Computed values

When MoPoO5 (space group P-1) is calculated with DFT-HSE06, the calculated electronic band gap is 3.71 eV.
When ZnSb2O4 (space group Pnma) is calculated with DFT-HSE06, the calculated electronic band gap is 2.95 eV.
We ran DFT-HSE06 on Rb3Bi2(PO4)3 (space group C2/c) and found that its calculated electronic band gap is 4.74 eV.
We ran DFT-HSE06 on tritin tetraoxide (Sn3O4) (space group P21/c) and found that its calculated electronic band gap is 2.49 eV. In the lab, Sn3O4 (P21/c) shows a band gap of 2.61 eV (nanostructure, diffuse reflectance).